{"formula": "TiZr5O6", "sg": "P-6", "xc": "PBE", "theoretical density [g/cm3]": 6.583, "nearest-neighbor distance averaged over all atoms [Å]": 2.176, "lattice parameter a [Å]": 5.269, "unit cell dimension c [Å]": 6.295, "Ti–neighbour distance averaged over the 3 closest atoms [Å]": 2.206, "Zr–neighbour distance averaged over the 3 closest atoms [Å]": 2.211}
{"formula": "(100) Ga4Sr surface", "sg": "I4/mmm", "case": "4.4-Å-thick slab", "xc": "PBEsol", "surface energy [J m⁻²]": 0.8}
{"formula": "BiSbTe3", "sg": "C2/m", "case": "freestanding sheet, thickness of 2 layers", "xc": "r2SCAN+D3(BJ)", "E_vac − E_VBM [eV]": 4.9}
{"formula": "HfGeO4", "sg": "Cmmm", "case": "(100) surface, 9.9 Å film", "xc": "HSE06@PBE", "electron affinity (EA) [eV]": 6.7}
{"formula": "Mo2W2S5Se3", "sg": "Cm", "case": "In at the Mo position (next to 5 S and 1 Se), sublattice concentration 1/4", "xc": "PBEsol", "remark": "doubtful", "net spin magnetization integrated over the cell [Bohr magnetons]": 0.158, "largest local magnetic moment (spin contribution) [Bohr magnetons]": 0.053}
{"formula": "ZnCdO2", "sg": "P3m1", "case": "N at the O position (next to 3 Cd and 1 Zn), ε_biaxial = -2.4%, strain plane (0001) in the ordered-cell basis, N doping level 12.5%", "xc": "PBEsol", "lattice parameter a [Å]": 3.292, "unit cell dimension c [Å]": 5.786, "average distance from the impurity site to the 4 nearest atoms [Å]": 2.085, "relative change in volume per atom [%]": 0.490}
{"formula": "Ni3Pt3Sb2", "sg": "P-4m2", "case": "neutral Pt vacancy (next to 6 Ni, 2 Pt and 4 Sb), cell size N_atoms = 32", "xc": "PBEsol", "average outward displacement of the defect's nearest neighbors [Å]": -0.065, "maximum host-atom displacement [Å]": 0.513}
{"formula": "BiSrBaCl", "sg": "P4/mmm", "case": "neutral Bi vacancy, 32 atoms per supercell, pure elements as reference", "xc": "MACE-MPA-0 (machine-learned potential)", "formation enthalpy [eV]": 2.3}
{"formula": "GaInSSe", "sg": "R3m", "case": "freestanding sheet, thickness of 4 layers", "xc": "PBE+D3", "remark": "doubtful", "electron affinity (EA) [eV]": 4.8}
{"formula": "TiMoN2", "sg": "P63/mmc", "case": "W substituting for Mo, 1 in 8", "xc": "optB88-vdW", "N(E) within ~0.4 eV of E_F [states/eV per atom]": 0.538}
{"formula": "ZrN", "sg": "P63/mmc", "xc": "LDA", "N(E) within ~0.4 eV of E_F [states/eV per atom]": 0.270}
{"formula": "Nb2C", "sg": "P-3m1", "case": "(10-10) surface, 10.9 Å film", "xc": "PBE", "work function [eV]": 3.3}
{"formula": "Ga2InSb3", "sg": "Imm2", "xc": "PET-MAD-S 1.6 (machine-learned potential)", "bulk modulus [GPa]": 45}
{"formula": "GeSi2N4", "sg": "Pm", "case": "C at the N position (site 3 of 8), dopant: C, 6.25%", "xc": "WC", "net spin magnetization integrated over the cell [Bohr magnetons]": 1, "largest local magnetic moment (spin contribution) [Bohr magnetons]": 0.688}
{"formula": "(110) chalcopyrite InCuSe2 surface", "sg": "I-42d", "case": "4.1-Å-thick slab", "observed": "bulk InCuSe2 (chalcopyrite, I-42d): band gap 1.01 eV (quoted experimental gap-composition relation)", "xc": "HSE06", "theoretical VBM–CBM gap [eV]": 2.1}
{"formula": "In3ZrN4", "sg": "Pm-3m", "xc": "PBE", "theoretical VBM–CBM gap [eV]": 0.0}
{"formula": "TaSnSe4", "sg": "P2/m", "case": "sheet, 1 layer", "xc": "r2SCAN+rVV10", "N(E) within ~0.2 eV of E_F [states/eV per atom]": 0.400}
{"formula": "(110) fluorite-type CoSi2 surface", "case": "3.8-Å-thick slab", "xc": "PBEsol", "surface energy [J m⁻²]": 1.9}
{"formula": "TiZrN2", "sg": "R-3m", "case": "Hf at the Ti position, dopant: Hf, 12.5%", "xc": "PBE", "lattice parameter a [Å]": 3.150, "unit cell dimension c [Å]": 30.79, "average distance from the impurity site to the 6 nearest atoms [Å]": 2.214, "relative change in volume per atom [%]": 1.413}
{"formula": "SnGe2SeTe2", "sg": "P3m1", "xc": "HSE06@PBE", "theoretical VBM–CBM gap [eV]": 0.8}
{"formula": "KAlTi2O6", "sg": "Amm2", "case": "(110) surface, 4.3 Å film", "xc": "LDA", "remark": "doubtful: it includes the strain energy of another functional's geometry", "surface energy [J m⁻²]": 0.7}
{"formula": "(10-11) ilmenite-type NbNaO3 surface", "sg": "R-3", "case": "13.4-Å-thick slab", "xc": "HSE06+D3(BJ)", "E_vac − E_VBM [eV]": 7.6}
{"formula": "(111) SnCs2I6 double perovskite surface", "case": "6.7-Å-thick slab", "observed": "SnCs2I6 (Fm-3m): ionisation energy 5.94 eV (powder, 300 K, UPS)", "xc": "r2SCAN+D3(BJ)-ATM", "E_vac − E_VBM [eV]": 5.9}
{"formula": "In2HgS4", "sg": "Fd-3m", "xc": "PBE", "m_e* [m₀]": 0.05}